Within DFT-HSE06, KI in P-6m2 is found to have a calculated bandgap energy of 4.69 eV. Experiment gives KI (rocksalt, Fm-3m) a band gap of 6.2 eV.

Within DFT-HSE06, Mg3CdZnTe5 in R3m is found to have a calculated bandgap energy of 2.14 eV.

CsAuClF2 in C2/m was studied in DFT-HSE06, where its calculated bandgap energy equals 2.80 eV.

Hg2TeI2 in P2_1 was studied in DFT-HSE06, where its calculated bandgap energy equals 2.28 eV.